First-principles data

## SrGaSiH (space group P3m1), -2.4% biaxial strain in the (10-10) plane
PET-MAD-S 1.6+D3(BJ) (machine-learned potential) results
lowest q = 0 optical phonon frequency ν_opt (minus sign if imaginary): 139.2 cm⁻¹

## LaNi2Ge (space group #63), under biaxial strain of -1.6% in the (001) plane
DFT-r2SCAN results
a: 4.016 Å
lattice parameter b: 17.07 Å
unit-cell parameter c: 4.114 Å
ρ: 7.744 g/cc
average distance from each atom to its closest neighbor: 2.542 Å
distance from germanium to the closest atom in its first coordination shell: 2.340 Å

## NaGdO2 (space group #166)
DFT-HSE06 results
calculated E_g: 5.38 eV

## InAl3P3As (space group #156)
DFT-PBEsol results
Debye temperature derived from elastic moduli: 398.9 K

## delta′-NbN (space group P63/mmc), at 1.5 GPa
DFT-r2SCAN results
atomic volume: 10.8 Å³ per atom
measured: NbN (P63/mmc) at ambient pressure: volume = 10.55 Å³/atom (diffraction)

## Ta5C3As2 (space group #166)
HSE12s results
calculated E_g: 0.00 eV

## Sr2HfPbSe6 (space group #99)
DFT-HSE06 results
remark: doubtful: it includes the strain energy of another functional's geometry
formation enthalpy: -1.11 eV/atom

## Zr2TaVGe2 (space group #71)
MACE-MPA-0 (machine-learned potential) results
lowest q = 0 optical phonon frequency ν_opt (minus sign if imaginary): 103.6 cm⁻¹